Computed values

1. rhombohedral TaSiC₂ in R3m, rhombohedral: DFT-PBEsol volume 12 Å³ per atom
2. orthorhombic In₂GaPSb₂ in Imm2, orthorhombic: MACE-MPA-0 (machine-learned potential) volume 30 Å³ per atom
3. Sn2SiGeO8 in Pmmm, +0.5% biaxial strain in the (001) plane: PET-OMat-S+D3(BJ) (machine-learned potential) volume 11 Å³ per atom
4. triclinic Cu₂ZnSnSTe₃ in P1, triclinic: CHGNet 0.3.0 (machine-learned potential) volume 27 Å³ per atom
5. tetragonal TiNiSi₂ in P4/mmm, tetragonal, (001) in-plane biaxial strain of +1.5%: DFT-PBEsol volume 13 Å³ per atom
6. breithauptite (nickel antimonide), (0001) in-plane biaxial strain of +0.75%: PET-OMat-S (machine-learned potential) volume 18 Å³ per atom [experimental value: unstrained NiSb (P63/mmc): volume 17.28 Å³/atom (diffraction)]
7. orthorhombic Rb₂EuZn₇ in Cmcm, orthorhombic: PBE+U volume 27 Å³ per atom
8. orthorhombic TiNbGe₂ in Cmmm, orthorhombic, (001) in-plane biaxial strain of -1.5%: DFT (r2SCAN) volume 16 Å³ per atom
9. orthorhombic PbGe₉ in Imm2, orthorhombic: PET-OMat-S (machine-learned potential) volume 26 Å³ per atom
10. tetragonal YScN₂ in P4/mmm, tetragonal: DFT-PBEsol volume 13 Å³ per atom
11. Ag5AuSn2 in Pm: DFT (r2SCAN) volume 19 Å³ per atom
12. half-Heusler ScNiBi, (001) in-plane biaxial strain of -2.4%: DFT-PBE volume 20 Å³ per atom
13. trigonal In₆NP₂As₃ in P3m1, trigonal: SCAN volume 25 Å³ per atom
14. orthorhombic BaTiO₃ (barium titanate) in C222₁, orthorhombic, uniaxially strained by +0.5% along [001]: rigid-ion Morse (force field) (remark: doubtful) volume 13 Å³ per atom [experimental value: unstrained BaTiO3 (R3m): volume 12.85 Å³/atom (diffraction)]
15. trigonal Cd₄Hg₂STe₅ in P3m1, trigonal: Stillinger-Weber (force field) volume 32 Å³ per atom
16. tetragonal Pd₂InSb in P4/mmm, tetragonal: DFT-PBEsol volume 18 Å³ per atom
17. monoclinic CuZr in Cm, monoclinic, (010) in-plane biaxial strain of +3%: MACE-MPA-0 (machine-learned potential) volume 18 Å³ per atom
18. tetragonal B₁₂PbSi in P4/mmm, tetragonal: DFT-PBE volume 10 Å³ per atom
19. hexagonal InPGe in P6₃/mmc, hexagonal: DFT-PBEsol volume 21 Å³ per atom
20. rhombohedral CdHgSSe in R3m, rhombohedral, uniaxially strained by -0.5% along [0001]: DFT (r2SCAN) volume 27 Å³ per atom
21. orthorhombic BaMnF₄ (barium manganese fluoride) in Cmc2₁, orthorhombic: MACE-MPA-0 (machine-learned potential) volume 17 Å³ per atom [experimental value: volume 15.93 Å³/atom (245 K, diffraction)]
22. orthorhombic LiAlTi₂O₆ in Pmm2, orthorhombic: SevenNet-l3i5 (machine-learned potential) volume 13 Å³ per atom
23. tetragonal Sb (antimony) in P4/mmm, tetragonal: RPBE volume 31 Å³ per atom [experimental value: Sb (R-3m): volume 30.20 Å³/atom (diffraction)]
24. trigonal Hf₂SnSe₄Te₂ in P3m1, trigonal: r²SCAN+D3(BJ) volume 27 Å³ per atom
25. hexagonal Al₂NP in P6̄m2, hexagonal: PET-MAD-S 1.6+D3(BJ) (machine-learned potential) volume 17 Å³ per atom
26. hexagonal diamond (carbon): PET-OMat-S (machine-learned potential) volume 6 Å³ per atom [experimental value: volume 5.66 Å³/atom (diffraction)]
27. tetragonal VSi₅C₆ in P4̄m2, tetragonal: GFN1-xTB (tight binding) volume 11 Å³ per atom
28. CoNi3Si8 in Cmmm, +1% biaxial strain in the (001) plane: DFT-PBEsol volume 13 Å³ per atom
29. rutile germanium dioxide in P4₂/mnm, tetragonal, (001) in-plane biaxial strain of +2%: revPBE+D3 volume 10 Å³ per atom [experimental value: unstrained GeO2 (P42/mnm): volume 9.26 Å³/atom (diffraction)]
30. wurtzite GaN in P63mc: GFN1-xTB (tight binding) volume 13 Å³ per atom [experimental value: volume 11.52 Å³/atom (diffraction)]
31. rhombohedral In₆GaN₇ in R3m, rhombohedral: DFT-PBEsol volume 15 Å³ per atom
32. wolframite-type magnesium tungstate in P2/c, monoclinic, (100) in-plane biaxial strain of +0.8%: PET-OMat-S+D3(BJ) (machine-learned potential) volume 11 Å³ per atom [experimental value: unstrained MgWO4 (P2/c): volume 11.00 Å³/atom (diffraction)]